{"formula": "monoclinic PdPtGe2S4Se2", "sg": "Cm, monoclinic", "xc": "r2SCAN+rVV10", "ρ_calc [g/cm3]": 5.409, "mean nearest-neighbor separation [Å]": 2.286, "length of lattice vector a [Å]": 14.38, "b-axis length [Å]": 3.514, "lattice parameter c [Å]": 9.409, "interaxial angle β in the conventional cell [deg]": 108.9}
{"formula": "V3In", "sg": "Pm-3n", "xc": "BEEF-vdW", "electronic density of states near the Fermi level (within about 0.2 eV) [states/eV per atom]": 2.019}
{"formula": "trigonal AuAs", "sg": "P-3m1, trigonal", "xc": "DFT-PBEsol", "electronic density of states near the Fermi level (within about 0.2 eV) [states/eV per atom]": 0.381, "free-carrier plasma energy averaged over all directions [eV]": 6.228, "ωp (basal plane) [eV]": 6.770, "ωp ∥ c [eV]": 4.968, "direction-averaged ρλ [10⁻¹⁶ Ω m²]": 12.07, "basal-plane ρλ [10⁻¹⁶ Ω m²]": 10.30}
{"formula": "CaRu2Zn2B", "sg": "P4/mmm", "xc": "DFT (r2SCAN)", "phonon resistivity ρph perpendicular to c at T = 300 K [uOhm cm]": 54.76, "phonon contribution to the c-axis resistivity at 300 K [uOhm cm]": 49.21, "total EPC strength λ": 0.517, "mean free path of electrons at 300 K [nm]": 3.517}
{"formula": "rhombohedral ordered AlP0.6As0.4", "sg": "R3m, rhombohedral", "case": "ε_biax = +2.4% in the (0001) plane", "xc": "PET-OMat-S (machine-learned potential)", "mean atomic volume [Å³/atom]": 22.7}
{"formula": "rhombohedral FeSnF6", "sg": "R-3, rhombohedral", "xc": "DFT (r2SCAN)", "length of lattice vector a [Å]": 5.202, "lattice parameter c [Å]": 14.08, "ρ_calc [g/cm3]": 4.357, "mean nearest-neighbor separation [Å]": 1.992, "experimental value": "a = 5.27 Å (powder)"}
{"formula": "trigonal YInGa2N4", "sg": "P3m1, trigonal", "xc": "hybrid DFT (HSE06)", "computed minimum vertical band gap [eV]": 1.833, "hole effective mass mh* harmonically averaged over directions [m_e]": 0.690}
{"formula": "Fe3Ga", "sg": "Immm", "case": "+2% uniaxial strain along [010], other dimensions held", "xc": "DFT (r2SCAN)", "magnetization M [Bohr magnetons per atom]": 1.93}
{"formula": "ScTiGe", "sg": "P4/nmm", "xc": "PET-OMat-S (machine-learned potential)", "maximum zone-centre vibrational frequency of the computational cell [cm^-1]": 297.2}
{"formula": "orthorhombic Mn2OsSi", "sg": "Pmmm, orthorhombic", "case": "in the Mn2FeSi lattice", "xc": "PBEsol+DMFT", "long-time d-shell moment in the paramagnet (maximum over sites) [μB]": 2.240, "maximum instantaneous local moment of a d shell [μB]": 2.688}
{"formula": "tetragonal Li3NbO4", "sg": "I4/mmm, tetragonal", "case": "ε_biax = -0.75% in the (110) plane", "xc": "r2SCAN+D3(BJ)-ATM", "lowest q = 0 optical phonon frequency ν_opt (minus sign if imaginary) [cm^-1]": -91.10, "direction-averaged optical dielectric constant": 4.544, "mean long-wavelength refractive index": 2.132}
{"formula": "Ti4Ni4In2BiSb", "sg": "I-4", "case": "-1% biaxial strain in the (001) plane", "xc": "DFT-PBEsol", "lowest q = 0 optical phonon frequency ν_opt (minus sign if imaginary) [cm^-1]": 91.03}